ordered chalcopyrite P2SnZn(110) surface, 6.0 Å film by PBE => IP 5.14 eV; vs measured: P2SnZn (I-42d): ionisation energy = 5.2 eV
monoclinic CoFeO4 (P2/m, no. 10), nanosheet, 2 layers by HSE06 => maximum site-projected spin moment 2.892 Bohr magnetons
orthorhombic Cd2SeTe(100) surface (Pmn21, no. 31), 8.9 Å film by PBE0@PBE => conduction band minimum below the vacuum level 3.52 eV
orthorhombic MoNb2ReS8 (Pmm2, no. 25), neutral Nb vacancy defect (v_{Nb}) (site 2 of 2), 24-atom cell by PBE => N(E) within ~0.4 eV of EF 0.563 states/eV per atom
monoclinic Al5CoNi(010) surface (Cm, no. 8), 7.0 Å film by PBEsol => average nearest-neighbor distance ⟨dNN⟩ 2.417 Å, slab thickness d between the centres of the outermost atoms 7.160 Å, shortest nearest-neighbor distance 2.354 Å
Hf2S3Te3, substitutional Zr impurity at the Hf site (Zr_{Hf}) (10-fold site) in a sheet, under +1% of biaxial strain in its plane, 25% Zr by PBEsol => WF 4.77 eV
Al2BeNi3, film, in (010) orientation,, about 12 Å thick ({110} on the underlying cubic axes), with Ga for the outermost Al by PBE => N(E) within ~0.2 eV of EF 0.521 states/eV per atom
tetragonal HfO8SiZr2 (I-4, no. 82), neutral Zr vacancy defect (v_{Zr}) (4-fold site), 24-atom cell by PBEsol => M_tot per cell 3.999 Bohr magnetons, maximum site-projected spin moment 0.537 Bohr magnetons